First-principles data

We ran HSE06 on Cs4TlI4Cl (I4) (-0.8% uniaxial strain along [100]) and found that its atomic volume is 54.2 A^3/atom.
When BaSr5Mg2Ag4 (I4/mmm) is calculated with r2SCAN, the atomic volume is 32.7 A^3/atom.
When tetragonal Sr4ZnAu (P4/mmm) is calculated with r2SCAN, the atomic volume is 38.2 A^3/atom.
We ran GFN1-xTB (tight binding) on Sn5Ge2Si3 (Imm2) and found that its atomic volume is 27.6 A^3/atom.
We ran PET-MAD-S 1.6 (machine-learned potential) on orthorhombic MgCd3Te2S2 (Fmm2) and found that its atomic volume is 29.4 A^3/atom.
When monoclinic MoInOCl4 (C2) is calculated with optPBE-vdW, the atomic volume is 24.9 A^3/atom.
We ran LDA on orthorhombic Rb2NaKH4 (Cmmm) and found that its atomic volume is 20.8 A^3/atom.
When SiS2 (Pna21) (+0.75% biaxial strain in the (001) plane) is calculated with PET-OMAD-S (machine-learned potential), the atomic volume is 21.9 A^3/atom. In experiments on unstrained SiS2 (I-42d), the volume is 21.34 Å³/atom (diffraction).